DFT results

r2SCAN run on Al₂LaO₆Y (P4/mmm, No. 123) finished: volume = 10.4 Å³ per atom
r2SCAN run on marcasite-type nickel diantimonide finished: density of states within about 0.2 eV of the Fermi level = 0.384 states/eV per atom
rigid-ion Morse (force field) run on t-zirconium(IV) oxide, uniaxial strain ∥ [110]: +0.75% (remark: doubtful) finished: energy relative to the unstrained cell = 1.213 meV/atom, uniaxial stress, positive in tension = 4.701 GPa
PET-OMat-S (machine-learned potential) run on B₈C₄LaY (I4/mmm, No. 139) finished: shear modulus (Hill average) = 79.46 GPa, Young's modulus (Hill average) = 212.6 GPa, elastic constant C11 = 288.3 GPa, elastic constant C12 = 236.1 GPa, elastic constant C13 = 85.76 GPa, elastic constant C33 = 589.4 GPa
HSE06@PBE run on GaSbSe₃, 2D sheet (remark: doubtful) finished: electron affinity = 4.29 eV
PBEsol run on omega-phase titanium finished: elastic Debye temperature = 465.6 K [lab value: Ti (phase not stated): Debye temperature = 420 K (calorimetric, from low-temperature heat capacity)]
SevenNet-l3i5 (machine-learned potential) run on Nd₂O₅SeTi₂ (P4/mmm, No. 123) finished: volume = 14.5 Å³ per atom
GW (G₀W₀@PBE) run on OsAl2 (I4/mmm), -0.8% biaxial strain in the (001) plane finished: calculated band gap = 0.84 eV
PBE0 run on CsCl-type thallium monobromide (Pm3̄m, No. 221), with the lattice vectors of TlI finished: calculated smallest direct gap = 3.458 eV [lab value: unstrained TlBr (Pm-3m): smallest direct gap = 3.05 eV (optical)]
PBE run on lithiophilite (lithium manganese(II) phosphate), biaxially strained by -2.4% in the (001) plane (remark: doubtful) finished: mean electron effective mass = 4.20 electron masses
r2SCAN run on TaTi3Si4 (Pmmm), at 4.5 GPa finished: lattice constant a = 3.548 Å, lattice constant b = 4.296 Å, lattice constant c = 7.529 Å, density = 6.321 g/cm³, mean distance to the nearest neighbour = 2.579 Å, shortest distance from Ta to its first shell of neighbours = 2.612 Å
PBE run on GeHfO₈Sn₂ (Pm, No. 6) (remark: doubtful: it includes the strain energy of another functional's geometry) finished: formation energy = -2.00 eV per atom
SevenNet-0 (machine-learned potential) run on InGa5N6 (Cm), +1% biaxial strain in the (001) plane, other dimensions held finished: energy relative to the unstrained cell = 2.916 meV/atom, mean in-plane stress, positive in tension = 3.691 GPa
PBE run on HfK₂MoO₆ (P4/mmm, No. 123) finished: volume = 13.4 Å³ per atom
optB88-vdW run on Al₄As₃P (P4̄3m, No. 215) (remark: without LO-TO splitting) finished: highest zone-center phonon frequency = 390 cm⁻¹
MACE-MPA-0 (machine-learned potential) run on GeNi₃Si₃W (Pm, No. 6) (remark: doubtful: it relaxed to a cell whose proportions differ from the given one's by over 8%) finished: bulk modulus = 166 GPa